DFT results

When the neutral point defect S(Se) in a sheet of NbWS3Se (36 atoms per supercell) is calculated with rMS-RPBEl (remark: doubtful), the work function Φ is 5.76 eV.
We ran HSE12s on the (100) orthorhombic PbTi2O5 surface (space group Pmmn) (film thickness 3.7 Å) and found that its theoretical band-gap energy is 5.25 eV.
When the point defect Ni(Sn) in LN-type zinc metastannate (1 in every 8 substituted) is calculated with DFT-PBEsol, the substitution energy E_sub is 4.14 eV.
We ran DFT-PBEsol on the neutral point defect V(Se) (site 3 of 3) in monoclinic Sc6SnSe5 (space group C2/m) (36-atom supercell, elemental reference states) and found that its E_f is 3.79 eV.
When the (110) monoclinic NaLiZnSe2 surface (space group C2/m) (film thickness 11.4 Å) is calculated with hybrid DFT (HSE06), the surface energy σ is 0.46 J/m^2.
We ran DFT (LDA) on the neutral point defect Ta(W) (site 1 of 2) in trigonal Ta2W2S5Se3 (space group P3m1) (36 atoms per supercell) and found that its D(E) averaged from about 0.4 eV below to about 0.4 eV above E_F is 0.446 states/eV per atom.
We ran DFT-PBEsol on IrCo2Ag (space group R-3m) and found that its unit cell dimension a is 2.656 Å and its c-axis length is 51.26 Å.
We ran DFT (r2SCAN) on the (11-20) rhombohedral CaPdCuGa surface (space group R3m) (film thickness 8.6 Å) and found that its avg. NN distance r_NN is 2.582 Å, its distance between the top and bottom atomic planes of the slab is 6.338 Å and its minimum interatomic distance is 2.456 Å.
We ran r2SCAN+SOC on the point defect Ag(Zn) in tetragonal Y2Pd4ZnSi3 (space group P-4m2) (1 in every 4 substituted) (remark: doubtful: it includes the strain energy of another functional's geometry) and found that its substitution energy E_sub is 1.09 eV.
When the point defect W(Sc) in rhombohedral ScHCl (space group R-3m) (1 in every 8 substituted) is calculated with HSE06+D3(BJ), the D(E) averaged from about 0.4 eV below to about 0.4 eV above E_F is 0.177 states/eV per atom.
We ran hybrid DFT (HSE06) on Ru substituting for Sr in tetragonal SrTiO3 (space group I4/mcm) (1 in 8) (remark: doubtful) and found that its theoretical widest band gap in the vicinity of the Fermi level is 2.219 eV. Experiment gives undoped SrTiO3 (perovskite, I4/mcm) a band gap of 3.26 eV (single crystal, 3 K, optical absorption).
When a (100)-oriented film of V4N3 (roughly 8 Å in thickness, outermost V sites occupied by Fe) is calculated with DFT-PBEsol, the avg. NN distance r_NN is 1.945 Å, the thickness between the outermost atoms is 6.300 Å and the distance from a substituent to the closest unsubstituted atom of the slab is 1.918 Å.
We ran DFT (r2SCAN) on a (100)-oriented film of Cs2MoOF5 (parent-cubic {110} orientation, with a thickness of about 10 Å) and found that its net magnetization is 0.11 μB per atom.
We ran DFT-PBEsol on the point defect La(Sr) in triclinic Ba5Sr4Ca4 (space group P-1) (1 in every 8 substituted) and found that its D(E) averaged from about 0.4 eV below to about 0.4 eV above E_F is 1.439 states/eV per atom.
When Ru4IrNiAl4 (space group P4mm) is calculated with SevenNet-0 (machine-learned potential), the G_H is 56.51 GPa, the Young's modulus (Voigt–Reuss–Hill average) is 155.2 GPa, the elastic constant C11 is 232.4 GPa, the elastic constant C12 is 169.1 GPa, the elastic constant C13 is 191.5 GPa and the elastic constant C33 is 316.6 GPa.
When the (110) tetragonal Hf3Nb2C3N2 surface (space group I4/mmm) (film thickness 9.0 Å) is calculated with r2SCAN+SOC, the work function Φ is 2.96 eV.